formula  symmetry  case  theory  remark  result  experiment
cubic RbTl3Br3Cl  Pm-3m  -  r2SCAN  -  average volume per atom 37.3 Å³ per atom  -
trigonal LaBeO(BO3)  P3  -  r2SCAN  -  theoretical VBM–CBM gap 3.74 eV  -
InGa3O6  Cm  -  r2SCAN+rVV10  -  formation energy per atom -2.06 eV/atom  -
hexagonal PrRuRh2B2  P6222  -  r2SCAN+rVV10  -  average volume per atom 13.3 Å³ per atom  -
tetragonal Ac2BiPo  P4/mmm  wavelength: 633, thickness: 10  r2SCAN  -  minimum plasma energy over polarizations 3.74 eV; optical transmission window width above the lowest-energy plasmon 0.03 eV; R(633 nm) 28 %; LSPR quality factor −ε′/ε″ (λ = 633 nm) 0.00; L* 61; a* -1  -
orthorhombic ZnIBr3  Fddd  -  DD-RSH-CAM with spin-orbit coupling  -  theoretical difference between the lowest direct and fundamental band gaps (E_dir − Eg) in DD-RSH-CAM 0.00 eV  -
Cu3S8  R-3  -  PBEsol  -  calculated density 4.09 g/cm3; total DOS at the Fermi energy 0.67 per eV per atom  -
tetragonal MgAg  I41/amd  -  r2SCAN  -  average volume per atom 18.0 Å³ per atom  MgAg (Pm-3m): volume 16.85 Å³/atom (diffraction)
monoclinic silver sulfocyanide (AgSCN)  C2/m  -  derived from perturbation theory for the dielectric response (r2SCAN)  -  birefringence in the layer plane 0.342  -
rhombohedral KCu2Si  R-3m  -  PBEsol  -  intrinsic resistivity at 300 K 15.6 micro-ohm cm  -
monoclinic BaMg2Al2N4  C2/m  -  r2SCAN  -  calculated density 4.20 g/cm3; energy relative to competing phases -8 meV per atom; crystal binding energy relative to isolated atoms 4.74 eV/atom  -
RbPN2  I-42d  -  r2SCAN  -  formation energy per atom -0.63 eV/atom  -
tetragonal lithium nitridotungstate (Li6WN4)  P42/nmc  -  DD-r2SCANH with spin-orbit coupling  -  theoretical VBM–CBM gap 5.11 eV  -
cubic Yb2Ge  Fm-3m  -  the Hubbard-I limit (on PBEsol, with multiplets scaled to measurement)  -  valency of the f-element ion within the Hubbard-I approximation 2  -
hexagonal CaMg2  P63/mmc  -  linear response in PBEsol  -  EPC constant λ 0.20  -
tetragonal Sc2AuSi2  I4/mmm  -  r2SCAN  -  formation energy per atom -0.50 eV/atom  -
M′-neodymium orthotantalate  -  -  r2SCAN  without LO-TO splitting  highest phonon wavenumber at q = 0 (without LO–TO splitting) 806 cm⁻¹  -
tetragonal NbW3  P4/mmm  -  PBEsol, quasi-harmonic to first order  -  PBEsol coefficient of linear thermal expansion (CLTE) at room temperature, averaged over the three axes 4.6 ppm/°C; average linear thermal expansion coefficient from 300 to 1000 K calculated with PBEsol 4.8 ppm/°C; GGA-PBEsol mean Grüneisen coefficient at room temperature 1.59  -
tetragonal CsTi2Bi2H  P4/mmm  -  PBEsol  -  phonon-limited (1/ρ)(dρ/dT) at room temperature 0.36 % per K  -
orthorhombic Rb2Na2Au2Te5  Imm2  -  r2SCAN  -  formation energy per atom -0.73 eV/atom  -
rhombohedral MgVN2  R-3m  -  r2SCAN  -  formation energy per atom -1.18 eV/atom  -
LaCu4PO  Cmcm  -  r2SCAN+rVV10  -  spin polarization of the current (negative for minority spin) 0.0 %; root-mean-square band velocity at EF 5.82 10⁵ m/s; min. plasma freq. over all directions 0.30 eV; ρ0λ 25.7 10⁻¹⁶ Ω m²; resistivity–mean free path product along the most favorable axis 15.2 10⁻¹⁶ Ω m²; maximum plasma frequency over all directions 4.72 eV  -
trigonal YNi5H  P3m1  -  r2SCAN  -  formation energy per atom -0.22 eV/atom  -
trigonal HfBF  P-3m1  -  r2SCAN+rVV10, from the optical spectrum  -  intraband plasma frequency 4.10 eV  -